DFT results

With LDA, we obtain for Tl3NbS2Se2 [Fmm2] a calculated band gap E_g of 1.49 eV.

With PBE+D3(BJ), we obtain for WSTe [P-6m2] (under biaxial strain of -2.4% in the (0001) plane) a lowest zone-centre optic mode frequency (negative when imaginary) of 31.28 cm⁻¹.

Calculations on AlBSb2 [R3m] with r2SCAN yield a ρ of 4.902 g/cm3, an average nearest-neighbor distance of 2.398 Å, a unit-cell edge length a of 4.032 Å, a c lattice constant of 20.31 Å and an average distance from the Sb site to its first coordination shell of 2.455 Å.

With PBEsol, we obtain for LaMnAu2 [P4/mmm] a V/N of 20.0 Å³/atom.

Calculations on zuktamrurite (FeP2) with PET-MAD-S 1.6+D3(BJ) (machine-learned potential) yield a V/N of 12.3 Å³/atom.

With PBEsol, we obtain for Si2GeN4 [P1] (+0.5% uniaxial strain along [010]) an E_strain of 0.240 meV/atom and a uniaxial stress σ (positive in tension) of 1.425 GPa.

With PBE, we obtain for kagome FeSn [P6/mmm] (remark: not the ground state) an E_f of -0.01 eV/atom.

With LAK, we obtain for face-centered cubic Sb a V/N of 29.2 Å³/atom. Experimentally, it has a volume of 24.49 Å³/atom (diffraction).

Calculations on VNb2TaC4 [R3m] (uniaxial [0001] strain of +1.5%) with MACE-MPA-0 (machine-learned potential) yield a V/N of 10.9 Å³/atom.

Calculations on a sheet of ordered Sn0.5Ge0.5S with LDA yield an E_vac − E_CBM of 4.15 eV.

With PET-MAD-S 1.6 (machine-learned potential), we obtain for stannite CuZn2InS4 a V/N of 20.4 Å³/atom.

With HSE06@PBE, we obtain for BaPbSn2O6 [I-42m] (under biaxial strain of +3% in the (001) plane) a calculated band gap E_g of 1.88 eV.